Computed values

## ZrO2 (Pca21)
PBEsol results
cell volume per atom: 11.2 Å³ per atom
lab value: volume = 11.28 Å³/atom (diffraction)

## Co2NiRuSi8 (Pmm2, #25)
PBE results
cell volume per atom: 13.5 Å³ per atom

## BaTiO3 (Amm2)
PBE results
cell volume per atom: 13.6 Å³ per atom
lab value: volume = 12.85 Å³/atom (diffraction)

## Pd4SeO3 (I-42m)
MACE-MPA-0 (machine-learned potential) results
cell volume per atom: 14.9 Å³ per atom

## ordered Ta0.5Nb0.5Se4 (P422, #89)
PBEsol results
cell volume per atom: 22.0 Å³ per atom

## ordered AlSb0.5P0.5 (P-4m2, #115)
PBEsol results
cell volume per atom: 24.6 Å³ per atom

## VTaO4 (I41md, #109)
PBEsol results
cell volume per atom: 10.9 Å³ per atom

## monoclinic KH2N (P21/m, #11)
MACE-MPA-0+D3(BJ) (machine-learned potential) results
cell volume per atom: 13.1 Å³ per atom
lab value: volume = 13.86 Å³/atom (diffraction)